Formula & Symmetry & Case & lab value & Functional & Remark & Result \\
\hline
PbCdSb4O12 & P-31m & - & - & SevenNet-l3i5 (machine-learned potential) & - & bulk modulus B$_{0}$ 97 GPa \\
MnP-type platinum silicide & - & (001) plane strained biaxially by -1% & - & PBEsol & - & longest Pt bond length in the first coordination shell 2.902 Å; strain component in the direction normal to (001) 0.990 % \\
CdI2-type tin diselenide & - & shear strain of +5.4% between the [1-100] and [0001] directions & unstrained SnSe2 (trigonal, P-3m1): electron mass 0.4 m_e & LDA & - & conduction-band effective mass 0.29 mₑ \\
BiRuO3 & R3c & - & - & MACE-MPA-0 (machine-learned potential) & - & ΔH$_{f}$ -1.10 eV per atom \\
Br1 I1 K2 & P4/mmm & - & - & GW (G0W0 from PBE) & - & theoretical band gap E$_{g}$ 5.05 eV \\
1T-PtSe2 & P-3m1 & +1% uniaxial strain along [0001] & - & rev-vdW-DF2 & - & electronic density of states near the Fermi level (within about 0.2 eV) 0.204 states/eV per atom; average Fermi velocity 3.905 10⁵ m/s; energy relative to the unstrained structure 0.152 meV atom⁻¹; σ$_{uniaxial}$ (tensile > 0) 0.259 GPa \\
spinel cadmium aluminate & - & - & - & LDA & - & conduction-band effective mass 0.30 mₑ \\
C1 Ge1 Sn2 & P3m1 & - & - & PET-OMAD-S (machine-learned potential) & - & cell volume per atom 21.6 Å³/atom \\
KTiOSe & Pmm2 & - & - & PBE & - & electronic density of states near the Fermi level (within about 0.2 eV) 0.457 states/eV per atom; average Fermi velocity 1.696 10⁵ m/s; spin polarisation in the vicinity of the Fermi level 98.59 %; highest spin moment of any atom 0.820 Bohr magnetons \\
Cu2CdZnO4 & P4/mmm & - & - & MACE-MPA-0 (machine-learned potential) & - & bulk modulus B$_{0}$ 154 GPa \\
monoclinic molybdenum ditelluride & - & - & - & PBE+D3(BJ) & - & electronic density of states near the Fermi level (within about 0.4 eV) 0.367 states/eV per atom \\
C5 Ti4 V1 & R-3m & - & - & PET-OMat-S (machine-learned potential) & - & C$_{44}$ 181.8 GPa; ν$_{VRH}$ 0.226; aggregate compressional wave velocity V$_{P}$ 9.762 km s⁻¹; transverse wave speed c$_{T}$ in a polycrystalline solid 5.812 km s⁻¹; Debye temperature (elastic) 891.0 K \\
Ta2AlC MAX phase & P63/mmc & - & - & r²SCAN & - & cell volume per atom 14.3 Å³/atom \\
Sb2Mn2O7 & Fd-3m & - & - & r2SCAN+rVV10 & not the ground state & magnetic moment per atom 0.55 μB per atom \\
Ru2 Ti1 W1 & P4/mmm & - & - & PBEsol & - & lattice parameter a 2.955 Å; cell length c 6.558 Å; density ρ 12.58 g cm⁻³; mean nearest-neighbor separation 2.623 Å \\
La1 Pb2 Ru3 & P6/mmm & - & - & PBEsol & - & ΔH$_{f}$ 0.21 eV per atom \\
NaCl-type scandium monosulfide & - & (111) plane strained biaxially by +3% & unstrained ScS (Fm-3m): volume 17.23 Å³/atom (diffraction) & PBE & - & cell volume per atom 18.3 Å³/atom \\
WS$_{2}$ (tungsten disulfide) & P6$_{3}$/mmc & (0001) plane strained biaxially by -1.2% & unstrained WS2 (P63/mmc): smallest direct gap 1.97 eV (spectroscopic ellipsometry) & PBEsol & - & theoretical smallest valence-to-conduction band gap at the same k-point 2.064 eV \\
Mg5 O7 Zn2 & C2/m & +3% uniaxial deformation along [010] & - & rigid-ion Morse (force field) & - & energy relative to the unstrained structure 5.498 meV atom⁻¹; σ$_{uniaxial}$ (tensile > 0) 5.913 GPa \\
O5 Si1 W1 & Pm & - & - & HSE06@PBE & - & theoretical band gap E$_{g}$ 4.31 eV \\
Co3 Li2 O8 V1 & R-3m & - & - & WC & doubtful: it includes the strain energy of another functional's geometry & ΔH$_{f}$ -1.66 eV per atom \\
Rh1 Ru7 & Amm2 & - & - & r²SCAN & - & electronic density of states near the Fermi level (within about 0.2 eV) 0.825 states/eV per atom \\
body-centered cubic gold & - & - & Au (Fm-3m): density 19281 kg/m³, or 19.281 g/cm³ (hard drawn) & PBE & - & density ρ 18.21 g cm⁻³; mean nearest-neighbor separation 2.857 Å; lattice parameter a 3.299 Å; ⟨d$_{NN}$⟩ (Au site, 8-fold coordination) 2.857 Å \\
SrPt2 & Fd-3m & - & - & PBEsol & - & bulk modulus B$_{0}$ 137 GPa \\